Within MACE-MPA-0 (machine-learned potential), GePtZr (F-43m) (at 6 GPa) is found to have a V/N of 19.2 Å3/atom. Measurements on GePtZr (Pnma) at ambient pressure find a volume of 16.91 Å³/atom (295 K, diffraction).

Mg2O7Sb2 (C2/m) was studied in DFT-PBEsol (remark: without LO-TO splitting), where its top zone-centre optical mode equals 907 1/cm.